Computed values

HSE predicts that cubic EuTiO3 has an elastic stiffness constant C33 of 359 GPa, an elastic stiffness constant C44 of 120 GPa and an elastic stiffness constant C66 of 120 GPa. As measured, it has a C44 of 116.3 GPa (cubic perovskite, single crystal, 288 K, resonant ultrasound spectroscopy).

r2SCAN with independent particles and r2SCAN's gap, at long wavelengths gives rock-salt SrO (on the r2SCAN structure) a real part of the refractive index of 1.89 and a double refraction of 0.000. As measured, it has a refractive index of 1.87 (rock-salt, at 589 nm).

AM05 predicts that zinc-blende CdS (F-43m) has a longitudinal sound speed of 4.16 km/s, a v_T of 1.98 km/s and a θ_Debye of 224 K. In the lab, CdS (P63mc) shows a longitudinal speed of sound of 4.5 km/s (single crystal, 300 K, piezoelectrically active mode) and a Debye temperature of 215 K (from elastic constants, low-temperature limit, T = 0). In the lab, CdS (hexagonal, point group 6mm, P63mc) shows a transverse speed of sound of 1800 m/s, or 1.8 km/s (single crystal, shear mode).

revPBE predicts that Zn2MoO4(SeO3) (P21) (remark: it relaxed far from the starting structure) has a ΔH_f of -1.40 eV/atom.